Calculations on the reaction [C6H6N]* + Hf(MeCp)2Me(OMe) → Me* + [C6H6N]Hf(MeCp)2(OMe) (Hf(MeCp)2Me(OMe) = methoxo(methyl)bis(methylcyclopentadienyl)hafnium) at a full inhibitor layer of aniline (bound by aniline → C6H6N* + ½ H2; 5.4 per nm²) on bare Cu(111) surface (1.48 nm² slab cell, gas phase at 10 Pa) with transition-state theory on optB88-vdW//r2SCAN+rVV10 (remark: not checked against measurements; a surface atom is drawn up, over an unknown barrier; an inhibitor lifts off the surface, over an unknown barrier; from a constrained structure, not a true saddle; its electronic state is in doubt; with estimated vibrations) yield an Arrhenius E$_a$ of the reaction from the adsorbed state at 250 °C of 2.30 eV, a base-10 logarithm of the unimolecular rate constant from the adsorbed state in s⁻¹ at 250 °C of -10.6 and a log10 of the reactive sticking coefficient at 250 °C of -22.5. With HISS, we obtain for hydrogen at an interstitial site (H$_{\mathrm{i}}$) in A-La$_2$O$_3$ (total magnetization (μB): 1 for q = 0, 0 for q = -1, metastable minimum for q = 0) (remark: one charge is never the lowest (negative U); this method missed its lab check) a charge-state transition level (0/-1) referenced to the VBM of 2.22 eV and a charge-state transition level (0/-1) under the CBM of 3.67 eV. With r2SCAN on r2SCAN+rVV10 geometries, we obtain for reacted SiCl4 (split into Cl3Si (on Hf and O) and Cl (on Hf)) on HfO$_2$($\bar{1}$11) (monoclinic, hydroxylated, 2.3 terminal OH nm⁻² + 2.3 bridging OH nm⁻²) (surface coverage 0.76 nm⁻²) (remark: other products may be lower) an E$_{vac}$(with adsorbate) − E$_{vac}$(without adsorbate) of 0.68 eV. Calculations on H adatom on a bare Ti(0001) slab (coverage of 0.84 nm⁻²) with RPBE (remark: the slab's magnetism is unchecked) yield a shortest H_ads–Ti_surf bond distance of 2.00 angstrom. With PBEsol, we obtain for W_6 cluster adsorbed on Mo(110) (before reaction with the surface) (remark: the same calculation in r2SCAN+rVV10 missed its lab check) an energy of the heaped or upright form less the flat-lying form of 2.04 eV. Calculations on the gas-phase reaction Al(EtCp) → Al + EtCp with r2SCAN+rVV10//PBE0-D3(BJ) (remark: not checked against measurements) yield a 298 K enthalpy of reaction of 374.7 kJ mol⁻¹. With PBEsol on r2SCAN geometries, we obtain for In on Ta's site in amorphous Ta36Si14N50 (mean over sites) (remark: not checked against measurements; a learned potential made the glass; only 1 site gave a value) a substitution energy with bulk In and bulk Ta as reference states of 2.71 eV. Measurements on Co3O4 (Fd-3m) find a volume of 9.37 Å³/atom (diffraction). With rev-vdW-DF2, we obtain for Co$_3$O$_4$ in Fd$\bar{3}$m, No. 227 (remark: open d shells are described poorly without a U) a V/N of 9.3 Å^3/atom. With r2SCAN on r2SCAN+rVV10 geometries, we obtain for a surface Ru atom (bonded to 9 Ru, and to Hf of the adsorbate; level with the adsorbate-free surface's top heavy atom) beside intact adsorbed HfCl4 on bare Ru(0001) (coverage 0.99 per nm²) a ground-state QTAIM charge of Ru of -0.40 e and a final-state Bader charge of Ru, including the core-hole charge of -0.65 e. With PBEsol on HSE06 geometries, we obtain for C on O's site in rutile SnO2 in P42/mnm (charge -1, spin 1/2, about C2v symmetry) a spin population summed over all C atoms of 0.84 electrons, a spin population summed over all O atoms of 0.14 electrons and a spin population summed over all Sn atoms of 0.01 electrons. Calculations on the etch step (*Si)(*SiH)2SiH + HF(g) → (*Si)(*SiH)SiHF + *SiH2 (HF breaking the Si-Si chain bond) on (110) surface of silicon with every outermost atom terminated by a single hydrogen atom (lateral cell size: 1.25 nm²) with HSE06-D3(BJ)//r2SCAN+rVV10 with a ωB97M-V cluster correction (remark: r2SCAN+rVV10 missed its lab check on barriers) yield a reaction barrier measured from the adsorbed initial state of 2.11 eV, a transition-state energy minus the sum of the isolated reactant energies of 1.98 eV and a reverse barrier of 2.29 eV. Calculations on the Σ17 (223) twin boundary in B20 CoSi with PBEsol (remark: not checked against measurements; a lower structure may exist) yield a γ$_{GB}$ of 1.554 J m⁻². Calculations on the gas-phase electron-impact dissociative ionization RuO$_2$F$_2$ + e⁻ → F⁺ + RuO$_2$F + 2e⁻ with r2SCAN-D4//ωB97X-D3(BJ) (remark: not checked against measurements) yield a thermodynamic energy threshold E$_{thr}$ at 0 K of 20.89 eV. Calculations on the reaction AlH(CH$_3$)$_2$Cl* + TaCl$_4$* → Ta(CH$_3$)Cl$_4$* + AlH(CH$_3$)Cl* on the Al-terminated Al$_3$Ta(110) surface with optB88-vdW//rev-vdW-DF2 (remark: this method puts whole depositions too far uphill; the program warned about an electronic state) yield a reaction energy with each species adsorbed separately of 0.59 eV. With r2SCAN+rVV10, we obtain for wurtzite-structure AlN with 16.7% of its cation sites occupied by Y ((0001) growth plane, +1% biaxial strain, one quasi-random Al$_{40}$Y$_8$N$_{48}$ simulation cell, free of domain walls) (remark: this method missed its lab check) an effective d$_{33}$ of a film clamped by its substrate, along the film normal of 7.20 pm/V. With r2SCAN, we obtain for a Zn atom (bonded to 4 O; 3.75 Å from the defect) at an O vacancy holding one H (charge +1; as H on metal; the missing O was bonded to 2 Ga and 2 Zn; nearest metals Ga at 1.9 Å, Zn at 2.1 Å, Zn at 2.5 Å, Ga at 3.0 Å and Zn at 3.1 Å) in amorphous InGaZnO_x (In/Ga/Zn molar ratio 1/3/6) (remark: not checked against measurements; a learned potential made the glass; without the cell's charged background, about 0.2 eV higher per unit of positive charge; with the core hole its sign may differ) a Zn 1s XPS binding energy shift (initial-state approximation) referenced to the mean of all Zn sites in the defect-free film of -0.17 eV and a ΔE$_B$(Zn 1s, initial state) with respect to the same site in the defect-free cell of -0.09 eV. With r2SCAN-D4//PBE0-D3(BJ), we obtain for the gas-phase reaction AlMe2(nPr) → AlHMe2 + propene (remark: the same calculation in ωB97M-V missed its lab check; the saddle lies below the separated products) an enthalpy of activation at 298 K (one step) of 97.3 kJ mol⁻¹. Calculations on Te$_4$TiZr in P2/m, No. 10 (structure optimized with r2SCAN, axes chosen so that a > c > b) with LAK + Boltzmann transport with a constant mean free path (remark: the same calculation in r2SCAN missed its lab check; without dispersion, so weakly bound layers or chains may lie too far apart; so anisotropic that a polycrystal's value can lie far from the mean) yield an ordinary ⟨R$_H$⟩ (295 K, B → 0, orientation average) of -37.5 ×10⁻¹⁰ m³/C. Calculations on orthorhombic CeO$_3$Sr with r2SCAN+rVV10 with PBEsol's Born charges and ε∞ yield an ε$_s$ (at 0 K) of 25.8. Calculations on the reaction N-H* + MoOF4 → N-MoOF3* + HF at a full inhibitor layer of acetylacetone (enol) (bound by Hacac + NH2* → C5H7O2* + NH3; 3.4 per nm²), less one molecule per cell, on amorphous Si3N4 with 4.3 NH2 and 4.3 NH per nm² (1.16 nm² cell, gas at 10 Pa) with transition-state theory on optB88-vdW//r2SCAN+rVV10 (remark: not checked against measurements; its edge-sharing tetrahedra may be unusually reactive; one patch of a glass that a learned potential made; the slab has a lower form; with estimated vibrations) yield a log10 of the net rate per site in s⁻¹ at 250 °C, ignoring competing reactions of -5.5, a log10 of the net rate per site in s⁻¹ at 400 °C, ignoring competing reactions of -4.4 and a log10 of the net rate per site in s⁻¹ at 550 °C, ignoring competing reactions of -3.6. With RPBE//rev-vdW-DF2, we obtain for Si$_2$H$_6$(ads) → SiH$_3$SiH$_2$(ads) + H(ads) on Si-terminated NbSi$_2$(10$\bar{1}$2) (remark: not checked against measurements) a reaction energy with each species adsorbed separately of -0.79 eV. Calculations on the first intermediate in the aqueous cleavage of the Sn-O bond of Sn(OH)3-OSn(OH)3 (a cluster model of SnO2) by H2O2 (keeping its O-O bond) (3 further explicit waters, etchant at 1 mol/L, a path on which the metal first binds the new group; at this point: with the bond whole and a new group other than water on the metal) with B3LYP-D4/C-PCM yield an interatomic distance r(Sn-O) for the bond to the departing group of 2.119 angstrom. Calculations on an O atom (bonded to 4 In at 2.10 to 2.43 Å) in In-Ga-O in the amorphous phase (In:Ga at. ratio 3:1) (quenched, defect-free, sample ID 1) with r2SCAN with semicore states (remark: such values missed their lab check; a learned potential made the glass; the sign means little, as η is near 1) yield a ¹⁷O NMR quadrupolar coupling parameter C_Q of 3.01 MHz. With PBEsol, we obtain for the band of the skeletal bend at C bonded to two C and Si (mixed with the C-C stretch of CH bonded to two C; Si-C stretch of C bonded to two C and Si; one mode per cell) at the reacting site after the step O-H* + SiPh(OMe)3 → O-SiPh(OMe)2* + MeOH on amorphous SiO2 with 4.1 OH per nm² (1.5 nm² cell) (remark: not checked against measurements; one small patch, and a learned potential made the glass; the product may have lower forms) a per-cell infrared absorption intensity for light polarized normal to the surface of 1.1 km/mol. With HSE06 on r2SCAN geometries, we obtain for an O atom (bonded to 1 In and 3 Ga; 3.66 Å from the defect) at an O vacancy (charge 0; the missing O was bonded to 1 In, 1 Ga and 2 Zn; nearest metals Zn at 2.1 Å, Ga at 2.2 Å, In at 2.3 Å, Zn at 2.4 Å and Zn at 3.0 Å) in amorphous InGaZnO4 of low density (4.75 g/cm³) (remark: such values missed their lab check; a learned potential made the glass) a ¹⁷O NMR quadrupolar coupling parameter C_Q of 5.06 MHz. Calculations on a 2-atom Fe cluster on monolayer WSe2 (unreacted with the surface) with PBEsol (remark: the same calculation in r2SCAN+rVV10 missed its lab check; rests on an intact structure that is metastable against reacting with the surface; the flat form isn't level) yield an energy of the heaped or upright form less the flat-lying form of 0.06 eV. Calculations on the rutile phase of TiO$_2$ ((111) film at +3% biaxial strain, space group Cc, the ideal rutile cell's axes a ≤ b) with r2SCAN+rVV10 (remark: this method missed its lab check; functionals disagree on how polar it is; the cell is polar, so this may be a frozen ferroelectric's response; r2SCAN+rVV10 missed a lab check of how strain shifts anatase's soft mode; undoped rutile TiO2 comes out much too soft) yield a soft-mode frequency (E ∥ a) of 99 cm⁻¹, a wavenumber of the soft transverse optical phonon polarised along b of 99 cm⁻¹, a soft-mode frequency along the c axis of 76 cm⁻¹, a soft-mode fraction of the ionic dielectric tensor component ε$_{ion}$,aa of 0.20, a soft-mode share of the b-axis lattice permittivity of 0.20 and a Δε$_{soft}$/ε$_{ion}$ along c of 0.39. Calculations on the band of the Si-O stretch of OH bonded to Si (mixed with the motion of the slab's own bonds; 2 modes per cell) at the reacting site before the step O-H* + SiMe3(NMe2) → O-SiMe3* + HNMe2 on 4H-SiC(0001), with one OH on each top Si atom (1.0 nm² cell) with r2SCAN+rVV10 (remark: an idealized termination) yield a harmonic wavenumber of the lowest mode in the band of 852 cm⁻¹, a highest harmonic frequency in the band of 872 cm⁻¹, a band position in the harmonic approximation with the electric vector perpendicular to the surface of 872 cm⁻¹ and a harmonic IR band position for light polarized parallel to the surface of 862 cm⁻¹. With B2GP-PLYP-D3(BJ)//ωB97X-D3(BJ), we obtain for the gas-phase dissociation TaF4(NHtBu) → TaF3(NHtBu) + F (remark: not checked against measurements) a bond dissociation energy (BDE) at 0 K of 6.22 eV. With optB88-vdW//rev-vdW-DF2, we obtain for atomic oxygen adsorbed as a layer on Si-terminated Mo$_3$Si(110) (periodic surface cell of 1.35 square nanometres) (remark: not checked against measurements; lies above a mixture of thinner and denser layers in rev-vdW-DF2) a mean energy of formation per adsorbate from O$_2$(g) at 3.0 per nm² of -3.27 eV, a mean energy of formation per adsorbate from O$_2$(g) at 5.9 per nm² of -3.30 eV and a mean energy of formation per adsorbate from O$_2$(g) at 8.9 per nm² of -3.29 eV. Calculations on interstitial H in Ta2C in P-3m1 (under 1 bar of H2, if no compound forms) with r2SCAN (remark: not checked against measurements; beyond the dilute limit, so only a formal value) yield a log₁₀ solubility of H (H/host atomic ratio) at 100 °C of -1.5. With LC-ωPBE-D3(BJ)/SMD//B3LYP-D4, we obtain for the Si–C cleavage reaction of Si(CH$_2$SiH$_3$)$_2$F-CH$_2$SiH$_3$ (a cluster modeling SiC or SiCO) with HF in water (1 M etchant, 3 more waters treated explicitly, associative channel) (remark: this method missed its lab check) an activation free energy at 25 °C (largest rise from the reactants or any earlier minimum) of 174.3 kJ mol⁻¹ and a log₁₀(k$_{TST}$/s⁻¹) per bond (25 °C, [etchant] = 1 M) of -17.7.